compound & symmetry & functional & result & measured \\
\hline
AlCl₃ & C2/m & r2SCAN+rVV10 & volume 22.1 Å³/atom & volume 22.09 Å³/atom (diffraction) \\
MgZn$_{2}$Te$_{3}$ (010) & No. 9 & r2SCAN+rVV10 & surface energy 0.44 J/m2 & - \\
Cu2BeSiTe4 & I-4 & DFT (r2SCAN) & volume 25.0 Å³/atom & - \\
Ti2Ge & I4/mmm & DFT (r2SCAN) & density 5.72 g/cm³; energy above competing phases 24 meV/atom; cohesive energy 5.06 eV/atom; states at Fermi level 0.68 per eV per atom & - \\
Ho$_{5}$CuS$_{4}$ (31-1) & No. 12 & DFT (r2SCAN) & surface energy 1.06 J/m2 & - \\
SrYAgSe3 & Cmcm & hybrid DFT (HSE06) & computed least direct gap 2.42 eV; computed band gap with spin-orbit coupling 2.10 eV & - \\
TiV$_{2}$O$_{4}$ & No. 227 & r2SCANh & computed least direct gap 1.86 eV; density 4.66 g/cm³; energy above competing phases -2 meV/atom & - \\
Ti$_{4}$InN & No. 12 & DFT (r2SCAN) & bulk modulus 135 GPa & - \\